compound; space group; case; experiment; functional; result
Mg3Cd; Fm-3m; -; -; SOGGA; "electronic density of states near the Fermi level (within about 0.2 eV) 0.385 states/eV per atom; mean carrier speed at the Fermi energy 11.12 10⁵ m/s"
Zn2SnGeP4; I-4; -; -; LDA; ΔHf -0.2 eV per atom
SnGe; C2/m, monoclinic; external pressure of 8 GPa; -; r²SCAN+rVV10; volume 25 Å³/atom
Mg6RhAg; I4/mmm; -; -; r2SCAN; "a-axis lattice constant 4.592 Å; unit-cell parameter c 14.54 Å; calculated density 3.862 g/cm^3; mean nearest-neighbour (NN) spacing 2.828 Å"
rock-salt SrSe; Fm-3m; -2.4% biaxial strain in the (001) plane; -; AM05; "strain energy 12.94 meV per atom; average of the two in-plane principal stresses (tension taken as positive) -3.116 GPa"
Sr2AlBiO6; I4/m, tetragonal; -; -; vdW-DF-cx; volume 13 Å³/atom
SrPd2In5; Immm, orthorhombic; -; -; MACE-MPA-0 (machine-learned potential); volume 24 Å³/atom
CrNbHfN3; Imm2; -; -; PBEsol; volume 10 Å³/atom
Al5P3Se3; Pmm2, orthorhombic; -; -; LDA; calculated band-gap energy 0.8 eV
BaCu3O4; Cmmm, orthorhombic; +1% isotropic strain within the (010) plane; unstrained BaCu3O4 (Cmmm): volume = 14.80 Å³/atom (diffraction); BEEF-vdW; volume 16 Å³/atom
Nb6MoRh; Cmmm, orthorhombic; -; -; HISS; calculated band-gap energy 0.0 eV
GeSiC2; R3m, rhombohedral; -; -; RPA@r²SCAN; ΔHf 0.0 eV per atom